First-principles data

Calculations on trigonal SnSi₅ (P3m1, no. 156) (sheared by +2.4% between the [0001] and [112̄0] axes) with r2SCAN yield a min. optical phonon freq. at Γ (imag. as negative) of 71.61 cm⁻¹.
With r2SCAN0, we obtain for WSe3 (P21/c) a theoretical band gap E_g of 0.00 eV.
With r2SCAN+rVV10, we obtain for tetragonal ordered Ba₂AlTa₀.₅Nb₀.₅O₆ (I4/mmm, no. 139) a theoretical band gap E_g of 0.94 eV.
With PBE, we obtain for CaLiNiP2 (I-4m2) a near-Fermi-level density of states (DOS, window half-width ≈ 0.2 eV) of 0.259 states/eV per atom.
With HSE06@PBE, we obtain for hexagonal barium sulfide (BaS) (P6₃/mmc, no. 194) (ε = +2.4% along [11̄00], all other strain components zero) a theoretical band gap E_g of 3.30 eV. Measurements on unstrained BaS (rock salt, Fm-3m) find a band gap of 3.8 eV (indirect).
With r2SCAN, we obtain for monoclinic CoZrNb₂O₈ (P2, no. 3) a magnetic moment of 0.25 μ_B/atom.
Calculations on tetragonal scandium phosphate (ScPO₄) (I4̄, no. 82) with PBEsol yield a cell volume per atom of 21.7 Å^3/atom. In the lab, ScPO4 (I41/amd) shows a volume of 10.43 Å³/atom (diffraction).
With optB88-vdW, we obtain for rhombohedral bismuth selenide ((0001) biaxial strain, ε = -2%) a cell volume per atom of 29.8 Å^3/atom. In experiments on unstrained Bi2Se3 (R-3m), the volume is 28.38 Å³/atom (diffraction).
With rSCAN, we obtain for trigonal Li₆CdIn₅ (P3m1, no. 156) (remark: doubtful) a near-Fermi-level density of states (DOS, window half-width ≈ 0.4 eV) of 0.136 states/eV per atom.
With GFN1-xTB (tight binding), we obtain for trigonal ordered Si₀.₅Ge₀.₂₅Sn₀.₂₅ (P3m1, no. 156) (remark: without LO-TO splitting) a highest Γ-point phonon frequency of 375 cm⁻¹.
With r2SCAN, we obtain for trigonal ordered Cd₀.₇₅Hg₀.₂₅Se (P3m1, no. 156) (remark: without LO-TO splitting) a highest Γ-point phonon frequency of 193 cm⁻¹.
Calculations on AgCu2Al3 (Fmm2) (+1.6% biaxial strain in the (001) plane, other dimensions held) with r2SCAN yield a near-Fermi-level density of states (DOS, window half-width ≈ 0.2 eV) of 0.291 states/eV per atom and a half-trace of the in-plane stress tensor (compression negative) of 3.581 GPa.
With PBEsol, we obtain for trigonal YBiIn₂O₆ (P3̄m1, no. 164) a theoretical lowest direct bandgap of 2.216 eV.
Calculations on RbFeTe2 (C2/c) with PBE (remark: doubtful: the gap is so narrow that the bands may be inverted) yield an effective mass of electrons of 2.58 m0.
Calculations on orthorhombic ordered HfGe₀.₅Si₀.₅O₄ (Cmmm, no. 65) with PBEsol yield a theoretical lowest direct bandgap of 1.576 eV.
With PET-OMat-S (machine-learned potential), we obtain for monoclinic IrPt₂NiSi₄ (Pm, no. 6) a K_0 of 184 GPa.
Calculations on cubic GeFe₂O₄ (Fd3̄m, no. 227) with PBEsol yield an a of 8.344 Å, a mass per unit volume of 5.678 g cm⁻³, an average distance from each atom to its closest neighbor of 1.876 Å, a shortest O nearest-neighbour distance of 1.787 Å and a longest center-to-vertex distance in the O coordination polyhedron of 1.787 Å. In the lab, it shows a = 8.411 Å (spinel) and a density of 5.55 g/cm³ (spinel).
With PET-OMat-S (machine-learned potential), we obtain for Sr2TiNbO6 (P4/mmm) (-1% biaxial strain in the (001) plane) a cell volume per atom of 12.8 Å^3/atom.
Calculations on monoclinic ordered W₀.₅Mo₀.₅N (Cc, no. 9) ((010) biaxial strain, ε = +0.5%) with r2SCAN yield an a of 5.769 Å, a lattice constant b of 9.997 Å, a c-axis lattice parameter of 5.688 Å, a mass per unit volume of 12.47 g cm⁻³, an average distance from each atom to its closest neighbor of 2.158 Å and a shortest Mo nearest-neighbour distance of 2.138 Å.
Calculations on a nanosheet of indium monosulfide (InS) with r2SCAN yield a valence band maximum below the vacuum level of 6.64 eV.
Calculations on NaCl-type ytterbium monoselenide with PBE (remark: doubtful) yield a cell volume per atom of 25.7 Å^3/atom. In experiments on it, the volume is 22.67 Å³/atom (diffraction).
Calculations on orthorhombic ordered Mg₀.₅Zn₀.₅O (Pmc2₁, no. 26) (sheared by +1.5% between the [001] and [100] axes) with PBEsol yield an E_strain of 0.356 meV/atom and a tangential stress of 0.638 GPa.
Calculations on SnGe (Pmm2) (-1% uniaxial strain along [010]) with LDA+SOC (remark: doubtful) yield a near-Fermi-level density of states (DOS, window half-width ≈ 0.2 eV) of 0.110 states/eV per atom.
With PET-OMat-S (machine-learned potential), we obtain for monoclinic NiFe (C2/m, no. 12) (+1.5% (100) biaxial strain, out-of-plane dimension fixed) an E_strain of 5.988 meV/atom and a half-trace of the in-plane stress tensor (compression negative) of 5.537 GPa.